Calculated properties

According to GGA-PBEsol, NbCsS₃ (Amm2, no. 38) has a cell volume per atom of 27.5 Å3/atom. According to r²SCAN, FePdS2 (P-6m2) (remark: doubtful) has a cell volume per atom of 16.0 Å3/atom. According to PET-MAD-S 1.6+D3(BJ) (machine-learned potential), V₂MgO₂F₈ (C2/m, no. 12) (1 GPa) has a cell volume per atom of 13.4 Å3/atom. According to OFR2, Y₃P₂ (R3̄m, no. 166) has a cell volume per atom of 25.7 Å3/atom. At the HSE06 level, GaCo₆Mn₅ (Cmmm, no. 65) (remark: doubtful: the cell isn't fully relaxed) shows a cell volume per atom of 13.3 Å3/atom. According to GGA-PBEsol, Cu₂SrO₂ (I4₁/amd, no. 141) (under biaxial strain of +2% in the (001) plane) has a cell volume per atom of 14.7 Å3/atom. According to r2SCAN+D3(BJ), Re₂NbS₂Se₄ (P3m1, no. 156) has a cell volume per atom of 20.7 Å3/atom. At the GGA-PBEsol level, V₃Mo₅ (Cmmm, no. 65) shows a cell volume per atom of 14.4 Å3/atom. At the LDA level, Y4AsP2Se (P2/m) shows a cell volume per atom of 22.0 Å3/atom. At the HSE06 level, ZrMgSe₂ (P6₃/mmc, no. 194) shows a cell volume per atom of 20.0 Å3/atom. According to HISS, Pt2ZnSi2 (C2/m) has a cell volume per atom of 15.8 Å3/atom. According to GGA-PBEsol, Cd6Se5Te (C2/m) (at 2 GPa) has a cell volume per atom of 22.4 Å3/atom. According to OFR2, Co₂TiSi₆ (P3̄m1, no. 164) has a cell volume per atom of 13.8 Å3/atom. According to MACE-MPA-0+D3(BJ) (machine-learned potential), ZrSe₂O₆ (P3̄m1, no. 164) (under biaxial strain of +1.5% in the (0001) plane) has a cell volume per atom of 16.3 Å3/atom. According to GGA-PBEsol, RuHfK₂O₆ (Fm3̄m, no. 225) (remark: doubtful) has a cell volume per atom of 12.5 Å3/atom. According to rVV10, C₄H₆O₂Te₂ (P1̄, no. 2) has a cell volume per atom of 13.0 Å3/atom. According to PET-OMat-S (machine-learned potential), Zr2AuGa3 (R-3m) has a cell volume per atom of 17.8 Å3/atom. According to GGA-PBEsol, CuTmGe (P6₃mc, no. 186) (+2.4% axial strain in the [112̄0] direction) has a cell volume per atom of 18.3 Å3/atom. According to CHGNet 0.3.0 (machine-learned potential), MnP-type VS (under biaxial strain of -2.4% in the (010) plane) has a cell volume per atom of 13.3 Å3/atom. Experiment gives unstrained VS (Pnma) a volume of 14.11 Å³/atom (diffraction). At the GGA-PBEsol level, Zn₅Cd (P6̄2m, no. 189) shows a cell volume per atom of 15.3 Å3/atom. According to GGA-PBEsol, Ni₅Ir (P6̄2m, no. 189) (under biaxial strain of -1.5% in the (0001) plane) has a cell volume per atom of 10.9 Å3/atom. At the PET-OMat-S (machine-learned potential) level, Nb5MoC3N3 (P3m1) shows a cell volume per atom of 11.2 Å3/atom. According to r²SCAN, AgCa₂ (Pnma, no. 62) has a cell volume per atom of 33.3 Å3/atom. At the HSE06 level, Ag₅Sc (C2/m, no. 12) (under biaxial strain of +2% in the (010) plane) shows a cell volume per atom of 18.5 Å3/atom. According to PET-MAD-S 1.6 (machine-learned potential), Cs₂GeF₂Br₂Cl₂ (Fmmm, no. 69) has a cell volume per atom of 30.0 Å3/atom. According to r²SCAN, Pt₃Co (P4/nmm, no. 129) (remark: doubtful) has a cell volume per atom of 14.3 Å3/atom. Experimentally, Pt3Co (Pm-3m) has a volume of 14.06 Å³/atom (diffraction). According to GGA-PBEsol, Pt₄Pd (C2/m, no. 12) has a cell volume per atom of 14.9 Å3/atom. At the r²SCAN level, PbSnBeMgAs₄ (C2, no. 5) shows a cell volume per atom of 25.5 Å3/atom. At the r²SCAN level, ZrAl2 (P6222) shows a cell volume per atom of 19.3 Å3/atom. At the GGA-PBEsol level, TaAu₃Se₄ (P4̄3m, no. 215) shows a cell volume per atom of 27.1 Å3/atom. According to HSE06, Sn₂Cu (Fm3̄m, no. 225) has a cell volume per atom of 22.4 Å3/atom. According to LDA, Cd2HgZnS4 (Pm) (-3% biaxial strain in the (001) plane) has a cell volume per atom of 22.4 Å3/atom.